When GdAu₄B [P6/mmm, #191] is calculated with PBE+U, the volume is 18.5 Å³/atom.
We ran PBE+U on La₂Mn₂GeO₉ [C2/m, #12] and found that its volume is 12.6 Å³/atom.
We ran DFT (PBE) on PbHgSSe [P3m1, #156] (at 2 GPa) and found that its volume is 31.9 Å³/atom.
When galena (PbS) is calculated with DFT (PBE), the volume is 27.1 Å³/atom. Experiment gives it a volume of 25.86 Å³/atom (120 K, diffraction).